Computed values

GGA-PBEsol run on HfPtAl (P-62m) finished: a-axis lattice constant = 7.087 Å, c lattice constant = 3.554 Å
GGA-PBEsol run on InGa2P3 (C2/m), (100) surface, 11.9 Å film finished: E_vac − E_CBM = 4.2 eV
GGA-PBEsol run on ZnCs₂S₂ (Ibam), neutral Cs vacancy defect, periodic cell with 30 atoms (remark: doubtful: the moment doesn't fit the electron count, so bands are partly filled on this k-mesh) finished: calculated largest eigenvalue gap in the neighborhood of the Fermi level = 2.700 eV, calculated HOMO-LUMO energy gap ΔEHL = 0.000 eV
r²SCAN+D3(BJ) run on 2H-tin(IV) sulfide (P-3m1), Br atom occupying a S lattice site, 1 out of 18 finished: a-axis lattice constant = 3.678 Å, c lattice constant = 6.049 Å, mean dopant-site bond length (CN = 3) = 2.859 Å, lattice volume change on a per-atom basis = 2.930 %
GGA-PBEsol run on Al7P4As3 (P1), neutral P interstitial, 28-atom cell (remark: doubtful) finished: net spin magnetisation per cell = 0.330 μB, maximum site-projected spin moment = 0.035 μB
GGA-PBEsol run on MoAl5 (P6322), Sn substituting for Al (site 2 of 3), 1 in 30 finished: substitution energy E_sub = 0.9 eV
GGA-PBEsol run on FeLa₂LiO₆ (R-3), Zn atom occupying a Fe lattice site, 1 out of 4 (remark: not the ground state; doubtful: the moment doesn't fit the electron count, so bands are partly filled on this k-mesh) finished: net spin magnetisation per cell = 11.43 μB, maximum site-projected spin moment = 2.211 μB
rVV10 run on ordered W₀.₅Mo₀.₅SSe (C2/m), sheet, layer number N = 1 finished: calculated minimum vertical band gap = 1.542 eV; vs experiment: W0.5Mo0.5SSe (alloy, P63/mmc): optical gap 1.74 eV (nanostructure, UV-Vis absorbance)
HSE12s run on Cu₈Ni₄Sr (C2/m), Zn atom occupying a Ni lattice site, 1 out of 8 finished: D(E) averaged from about 0.4 eV below to about 0.4 eV above EF = 0.301 states/eV per atom
LDA run on ordered Hf₀.₅Ti₀.₅Se₁.₂₅Te₀.₇₅ (Pm), sheet, layer number N = 1 finished: D(E) averaged from about 0.2 eV below to about 0.2 eV above EF = 0.346 states/eV per atom
HSE run on Cu₂Ti (P6₃/mmc), (10-10) face, 8.3 Å thick finished: calculated band gap Eg = 0.0 eV
HSE run on Fe₄YGe₂, (100) film, film thickness ~7 Å finished: calculated band gap Eg = 0.0 eV
r²SCAN run on MgZn7S5Se3 (Cm), neutral Zn vacancy (site 7 of 7), 32-atom cell finished: average displacement of first-nearest-neighbor atoms away from the defect site = 0.001 Å, largest displacement magnitude among host-lattice atoms = 0.119 Å
GGA-PBEsol run on Hf3ZrBi2P2 (P3m1), (11-20) surface, 3.8 Å film (remark: doubtful) finished: D(E) averaged from about 0.2 eV below to about 0.2 eV above EF = 0.589 states/eV per atom
MACE-MPA-0 (machine-learned potential) run on AlAuNiHf (P-3m1) finished: formation energy from the elements = -0.6 eV/atom
vdW-DF run on Hf2NiCu3Al2 (P3m1), (11-20) surface, 4.1 Å film finished: E_vac − EF = 4.0 eV
SevenNet-0 (machine-learned potential) run on Nb₂TiZr₂N₅ (I4mm) (remark: without LO-TO splitting) finished: ω_max(Γ) = 608 cm⁻¹
TPSS run on disodium tungstate (Fd-3m), neutral Na vacancy defect, periodic cell with 28 atoms (remark: doubtful) finished: net spin magnetisation per cell = 0.201 μB, maximum site-projected spin moment = 0.080 μB
GGA-PBEsol run on InGa2N2As (Imm2) finished: D(E) averaged from about 0.2 eV below to about 0.2 eV above EF = 0.156 states/eV per atom, VRH shear modulus G = 39.79 GPa, VRH Young's modulus = 107.0 GPa, Poisson's ratio from the Hill-averaged bulk and shear moduli = 0.345, Vickers hardness HV from an empirical formula = 6.008 GPa, isotropic aggregate VP = 5.201 km s⁻¹
HSE run on ordered SrPd₂P₁.₅Sb₀.₅ (P-4m2), Cd atom occupying a Sb lattice site, 1 out of 4 finished: substitution energy E_sub = 0.4 eV
GGA-PBEsol run on Sn₂Si₅ (C2/m), B atom occupying a Si lattice site (site 2 of 5), 1 out of 30 finished: substitution energy E_sub = 1.2 eV
r²SCAN run on Ru₆Ti₅Sb (Immm), (001) face, 19.6 Å thick finished: E_vac − EF = 4.7 eV
r²SCAN+rVV10 run on Ca2RuSi2 (C2/m), (010) surface, 8.5 Å film finished: E_vac − EF = 3.4 eV
r²SCAN run on Ba2MgAu (R3m), Zn substituting for Mg, 1 in 7 finished: D(E) averaged from about 0.4 eV below to about 0.4 eV above EF = 0.929 states/eV per atom
PET-OMat-S (machine-learned potential) run on Ti₂HfGeO₈ (Pm), neutral Hf on the Ti site (site 1 of 2), 24 atoms per supercell, pure elements as reference finished: formation energy E_f = -1.2 eV
GGA-PBEsol run on PtY₂Te, (11-20) film, about 10 Å thick, orientation given in the ordered crystal's axes, with palladium in place of the outermost platinum finished: D(E) averaged from about 0.2 eV below to about 0.2 eV above EF = 0.575 states/eV per atom
PET-OMAD-S (machine-learned potential) run on InAuHf (Cmcm), (001) face, 5.1 Å thick finished: E_surf = 1.4 J m-2
PET-OMAD-S (machine-learned potential) run on rock-salt NaCl (Fm-3m), (001) surface, 8.4 Å film finished: E_surf = 0.2 J m-2; vs experiment: surface energy 0.3 J/m² ((001) face, extrapolated to 0 K, cleavage or contact angle)
PBEsol+SOC run on GaMnGe (P4/nmm) finished: magnetic moment = 0.7 μB per atom; vs experiment: saturation moment per atom 0.553 μB (Cu2Sb type)
PBEsol+D3 run on ordered Ga₀.₇₅Al₀.₂₅P₀.₃₇₅As₀.₆₂₅ (Pm), neutral As vacancy defect (site 2 of 5), 32 atoms per supercell, pure elements as reference (remark: doubtful: it includes the strain energy of another functional's geometry) finished: formation energy E_f = 3.6 eV
r²SCAN+SOC run on Ga₅Zn₂Ag₄ (C2/m), (001) face, 12.6 Å thick (remark: doubtful) finished: D(E) averaged from about 0.2 eV below to about 0.2 eV above EF = 0.263 states/eV per atom
HSE12s run on hafnium germanate (I4₁/amd), (110) face, 11.8 Å thick finished: calculated band gap Eg = 5.7 eV